HSE06+D3(BJ) run on Al2S3 [No. 156] finished: theoretical direct gap Eg,dir = 3.329 eV; vs experiment: Al2S3 (α, P61): band gap = 4.1 eV (300 K)
hybrid DFT (HSE06) run on BaSr2CaSe4 [No. 65], +1.5% biaxial strain in (010), no Poisson relaxation finished: theoretical direct gap Eg,dir = 2.978 eV
HSE06+D3 run on InSiTe3 [No. 162], -0.8% axial strain in the [1-100] direction finished: theoretical direct gap Eg,dir = 1.298 eV, ΔE vs. the undeformed cell = 0.448 meV atom⁻¹, uniaxial stress σ (positive in tension) = -0.574 GPa
rVV10 run on GaAlN2 [P4/nmm], at 2 GPa finished: theoretical direct gap Eg,dir = 1.857 eV
DD-r2SCANH run on BaSr3Mg2As4 [No. 8], +0.75% axial strain in the [001] direction finished: theoretical direct gap Eg,dir = 2.026 eV
hybrid DFT (HSE06) run on InGa6P4Sb3 [Cm] finished: theoretical direct gap Eg,dir = 0.764 eV
hybrid DFT (HSE06) run on BaMgB2O5 [No. 5], +1% biaxial strain in (100), no Poisson relaxation finished: theoretical direct gap Eg,dir = 6.362 eV, ΔE vs. the undeformed cell = 1.110 meV atom⁻¹, average in-plane stress (tensile positive) = 1.313 GPa
hybrid DFT (HSE06) run on BaCa3S4 [No. 65] finished: theoretical direct gap Eg,dir = 3.232 eV
hybrid DFT (HSE06) run on CdH4O2Br2 [C2/m], on the lattice of MgH4O2Br2 finished: theoretical direct gap Eg,dir = 4.796 eV
HSEsol run on Li2PtO3 [C2/m] finished: theoretical direct gap Eg,dir = 3.721 eV; vs experiment: band gap = 2.3 eV (UV-visible reflectance)
LDA (VWN) run on Cs2MgSnTe4 [No. 121] finished: theoretical direct gap Eg,dir = 1.328 eV
r2SCANh run on wurtzite BeO [P63mc] finished: theoretical direct gap Eg,dir = 9.443 eV; vs experiment: band gap = 10.6 eV (wurtzite)
GW (G₀W₀@HSE06) run on Cu2ZnSnS3Se [No. 1], -1% axial strain in the [010] direction finished: theoretical direct gap Eg,dir = 1.023 eV
evGW0@r2SCAN run on GaAl4P3As2 [No. 160] finished: theoretical direct gap Eg,dir = 2.900 eV
DD-r2SCANH run on CsNaPH [No. 156], 1 GPa finished: theoretical direct gap Eg,dir = 2.993 eV
DFT (r2SCAN) run on Sr2InO3Cl [No. 129], using the Ba2InO3Cl cell parameters finished: theoretical direct gap Eg,dir = 3.197 eV